tetragonal IrCu2Al3 (P4/mmm, no. 123); PBEsol; DOS near EF (about ±0.2 eV) 0.347 states/eV per atom
cubic ordered Zn0.25Cd0.75Te (P-43m, no. 215); PBE (remark: doubtful: it includes the strain energy of another functional's geometry); energy of mixing ΔE_mix (reference states: CdTe and ZnTe, both in space group F-43m) 6.454 meV per atom
B2 ZrRu; SCAN; DOS near EF (about ±0.4 eV) 0.301 states/eV per atom
trigonal GaBP2 (P3m1, no. 156); PET-OMAD-S (machine-learned potential); formation enthalpy -0.16 eV per atom
rhombohedral ordered Mg0.5Zn0.5Se (R-3m, no. 166); PBE; atomic volume 20.2 A^3/atom
Al2S3 (R-3c); HSEsol; calculated direct gap Eg,dir 3.662 eV; vs expt.: Al2S3 (α, P61): band gap 4.1 eV (300 K)
trigonal SrGaSiH (P3m1, no. 156), -2% isotropic strain within the (0001) plane; PBE+D3(BJ); harmonic mean of the directional hole effective masses 0.666 mₑ
white tin (Sn), +3% isotropic strain within the (001) plane; r2SCAN; ab-plane ρ × λ 8.149 10⁻¹⁶ Ω m²; ρλ product along [001] 9.673 10⁻¹⁶ Ω m²; total energy per atom referenced to zero strain 14.16 meV per atom; avg. in-plane stress (+ = tension) 2.692 GPa
hexagonal NaNbS2 (P63/mmc, no. 194), uniaxial strain ∥ [0001]: -0.5%; PBE0@PBE; calculated VBM–CBM gap 1.65 eV
NaLiCo2O4 (R-3m), 2 + 2 superlattice; PBEsol; formation enthalpy -1.48 eV per atom
zincblende ZnO, +2.25% isotropic strain within the (001) plane; r2SCAN+rVV10; total energy per atom referenced to zero strain 3.367 meV per atom; avg. in-plane stress (+ = tension) 1.828 GPa
Mo, under 10 GPa pressure; PBEsol (remark: doubtful); electron-phonon mass enhancement parameter λ 0.418; vs expt.: Mo (bcc, Im-3m) at ambient pressure: electron–phonon coupling constant 0.41 (by McMillan's formula, from McMillan equation with mu* = 0.13)
CuAu-ordered Ga0.5Al0.5As (P-4m2, no. 115); PBE; calculated VBM–CBM gap 0.81 eV
omega-phase Ti; PBEsol; minimum optical phonon frequency ω_min at the Γ point (imaginary modes negative) 139.1 cm^-1; phonon-limited basal-plane resistivity at room temperature 50.82 μΩ-cm; ρph(300 K) along c 50.18 μΩ-cm; electron-phonon mass enhancement parameter λ 0.472; mean free path of electrons at room temperature 3.213 nm; vs expt.: Ti (P63/mmc): resistivity 48 μΩ cm (single crystal, along c, 273 K); Ti (hcp (α), P63/mmc): resistivity 46.9 μΩ cm (single crystal, in the basal plane, 300 K); Ti (hcp, P63/mmc): electron–phonon coupling constant 0.38
cubic KLi2Sb (Fm-3m, no. 225); PET-OMAD-S (machine-learned potential); minimum optical phonon frequency ω_min at the Γ point (imaginary modes negative) 121.4 cm^-1
beta-WB; PBEsol; cell parameter a 3.152 angstrom; b lattice parameter 8.444 angstrom; c 3.085 angstrom; density 15.75 g/cc; average nearest-neighbor distance 2.086 angstrom; vs expt.: a = 3.135, b = 8.454, c = 3.066 Å (on the paper's own axes), density 16 g/cm³ (β)
3C-SiC; PBE; electron band mass 0.29 mₑ; vs expt.: electron mass 0.32 m_e (3C, conductivity)
body-centered cubic Ba; PBEsol; electron-phonon mass enhancement parameter λ 0.270; mean free path of electrons at room temperature 9.406 nm
tetragonal TiTaCN (P4/mmm, no. 123); MACE-MPA-0 (machine-learned potential); incompressibility 309 GPa
B2 LuZn; LDA+SOC; calculated VBM–CBM gap 0.00 eV
w-BN (P63mc, no. 186); PBE; atomic volume 6.0 A^3/atom; vs expt.: BN (F-43m): volume 5.91 Å³/atom (diffraction)
B1 NbC, +1.6% isotropic strain within the (111) plane; PBEsol; cell parameter a 4.480 angstrom; density 7.752 g/cc; average nearest-neighbor distance 2.240 angstrom; minimum first-shell distance around Nb 2.240 angstrom; distance from niobium to the furthest atom in its first coordination sphere 2.240 angstrom; out-of-plane strain ε⊥ for the (111) orientation -1.163 %; vs expt.: unstrained NbC (cubic, Fm-3m): density 7.82 g/cm³ (298 K); unstrained NbC (fcc, Fm-3m): a = 4.46 Å
trigonal B2NP (P3m1, no. 156); GW (G0W0@PBE); calculated direct gap Eg,dir 1.958 eV
trigonal Ta2WCN2 (P3m1, no. 156); PBE; calculated VBM–CBM gap 0.00 eV